Ba3GeO [No. 221]
functional: SevenNet-l3i5 (machine-learned potential)
formation energy: -1.30 eV per atom

Fe-Co-Pd compound FeCoPd3 [No. 160]
functional: SevenNet-l3i5 (machine-learned potential)
bulk modulus: 163 GPa

Cr-In compound Cr4In [No. 87]
functional: LDA
remark: not the ground state; doubtful
volume: 12.4 Å³ per atom

Hf-W-Al-Ga compound Hf2WAl2Ga [No. 12]
functional: PET-OMat-S (machine-learned potential)
formation energy: -0.34 eV per atom

Ag2InGaO4 (silver indium gallium oxide) [No. 10], 1 + 1 superlattice
functional: SevenNet-l3i5 (machine-learned potential)
volume: 14.0 Å³ per atom

Ti2Ru3Sb2 (titanium ruthenium antimonide) [No. 160]
functional: MACE-MPA-0 (machine-learned potential)
volume: 16.8 Å³ per atom

Au-Al-Sn compound AuAlSn [No. 131], 1 + 1 superlattice
functional: PBEsol
elastic Debye temperature: 163.3 K

Nb-Pt compound NbPt3 [No. 139]
functional: r2SCAN+D3(BJ)
volume: 15.4 Å³ per atom
measured: NbPt3 (P21/m): volume 15.35 Å³/atom (diffraction)

TaMoRh2 [P4/mmm], 4 + 4 superlattice
functional: r²SCAN
density of states within about 0.4 eV of the Fermi level: 0.685 states/eV per atom

MnCoGe (manganese cobalt germanide) [No. 194]
functional: AM05
magnetic moment: 0.93 μB per atom
measured: saturation moment per atom 0.92 μB (Ni2In type)

HfZrCu2Ga2 [P-6m2], 2 + 2 superlattice
functional: r²SCAN
density of states within about 0.4 eV of the Fermi level: 0.622 states/eV per atom

W-Co-Ni compound W8CoNi [No. 85], 2 + 2 superlattice
functional: PET-OMat-S (machine-learned potential)
formation energy: 0.20 eV per atom